Calculated properties

Crystal; Space group; System; expt.; Method; Remark; Result
Y6GaC2Pb; P4/mmm, no. 123; -; -; PET-OMAD-S (machine-learned potential); -; "elastic constant C44 59.73 GPa; highest zone-centre vibration of the computed cell 503.8 cm⁻¹"
monoclinic InGaO3; C2/m, no. 12; -; InGaO3 (P63/mmc): volume 11.42 Å³/atom (diffraction); MACE-MPA-0 (machine-learned potential); -; volume 12.9 Å³/atom
antiferrodistortive SrTiO3; -; (100) surface plane, 11.1 Å film; -; PBE; -; "mean distance to the nearest neighbour 1.999 Å; distance between the film's outermost nuclei 10.40 Å; shortest distance between two atoms 1.764 Å"
intermetallic NiCuAl; I4mm, no. 107; -; -; PBE; -; bulk modulus 148 GPa
magnesium mercury zinc telluride MgHgZnTe3; P3m1, no. 156; -; -; PET-MAD-S 1.6 (machine-learned potential); -; bulk modulus 40 GPa
aluminum gallium sulfide AlGaS3; R3c, no. 161; -; -; PW91; -; theoretical band gap 1.59 eV
Ni; -; -; a = 3.52 Å (fcc, 298 K); PBEsol; -; lattice constant a 3.462 Å
titanium nickel silicide TiNiSi4; R-3m, no. 166; -; -; PBE; -; density of states within about 0.2 eV of the Fermi level 0.342 states/eV per atom
ordered Al0.5Ga0.5N; P-4m2, no. 115; (100) surface plane, 14.1 Å film; -; r2SCAN+D3(BJ); -; surface energy 2.52 J/m2
nickeline (NiAs); -; (11-20) surface plane, 3.6 Å film; -; PET-OMat-S (machine-learned potential); -; surface energy 0.58 J/m2
hexagonal CdTe; -; (11-20) surface plane, 7.0 Å film; -; PBEsol; doubtful: it includes the strain energy of another functional's geometry; surface energy 0.26 J/m2
intermetallic NbCo2Al; P4/mmm, no. 123; -; -; PET-OMat-S (machine-learned potential); -; lowest optical phonon at the zone centre (negative if imaginary) 160.9 cm⁻¹